Computed values

Formula, Space group, System, Theory, Remark, Result, experiment
Pd2Ge, I4/mmm, "Bi substituting for Ge, 1 in 8", MACE-MPA-0 (machine-learned potential), doubtful: it relaxed to a cell whose proportions differ from the given one's by over 8%, ΔE_sub 1.36 eV, -
AuTi, -, "(100) thin film, about 14 Å thick, with Cu for the outermost Au", PBEsol, -, avg. NN distance rNN 2.693 Å; distance between the outermost atomic planes 11.20 Å; distance from a substituted site to the nearest host atom in the film 2.585 Å, -
Ti2Mo3Si4, P21/c, "Al substituting for Si (next to 4 Mo, 1 Si and 4 Ti), 1 in 16", LDA, -, density of states within about 0.4 eV of the Fermi energy 0.711 states/eV per atom, -
orthorhombic AgS2, "Fmmm, #69", -, HSE06+D3(BJ), -, calculated band gap 0.00 eV, -
cubic GaNY3, "Pm-3m, #221", -, r2SCAN, -, density of states within about 0.4 eV of the Fermi energy 0.382 states/eV per atom, -
tetragonal BiIn, "P4/nmm, #129", -, r2SCAN-L, -, density of states within about 0.4 eV of the Fermi energy 0.352 states/eV per atom, -
hexagonal GeIrZn2, "P63/mmc, #194", "(0001) facet, 8.2 Å film", PBEsol, -, surface energy per unit area 1.23 J/m^2, -
CaYPt2, Fm-3m, "(110) surface, 9.7 Å film", optB88-vdW, doubtful, density of states within about 0.2 eV of the Fermi energy 0.460 states/eV per atom, -
orthorhombic Mg2O4Si, "Cmc21, #36", "H substitutional on O (HO) (site 1 of 4), 1 in 24", LDA, -, M_tot per cell 1 Bohr magnetons; highest spin moment of any atom 0.213 Bohr magnetons, -
monoclinic Br2CaH2O2Pb, "Cm, #8", "(010) facet, 5.8 Å film", HSEsol, -, calculated minimum vertical band gap 4.190 eV, -
tetragonal Cr3Mn4, "I4/mmm, #139", -, SevenNet-l3i5 (machine-learned potential), -, C44 139.6 GPa; polycrystalline Poisson's ratio ν (Hill average) 0.406; longitudinal sound velocity vl (polycrystalline) 7.652 km/s; vt (polycrystal) 3.042 km/s; Debye temperature (elastic) 460.6 K, -
AlFe3, -, "(10-10) thin film, about 9 Å thick ({10-10} on the underlying hexagonal axes), with Ru for the outermost Fe", r2SCAN, doubtful, E_vac − EF 4.58 eV, -
tetragonal Ni3TiZn2, "P4/mmm, #123", -, MACE-MPA-0 (machine-learned potential), without LO-TO splitting, highest-frequency Γ mode without LO–TO splitting 226 cm^-1, -
Pb4SnSe4Te, Cm, -, PBEsol, doubtful: it relaxed to a cell whose proportions differ from the given one's by over 8%, calculated minimum vertical band gap 0.106 eV, "Pb4SnSe4Te (alloy, Fm-3m): band gap = 0.14 eV (300 K, handbook value)"
Tl2HSBr, P21/m, "(100) surface, 18.0 Å film", HSEsol, -, calculated minimum vertical band gap 2.539 eV, -
Fr2AgSbCl6, Fm-3m, "neutral Cl vacancy, 30-atom cell", HSE06, -, calculated width of the largest electronic gap close to EF 1.192 eV; calculated HOMO-LUMO gap 1.192 eV; M_tot per cell 1 Bohr magnetons; highest spin moment of any atom 0.393 Bohr magnetons, -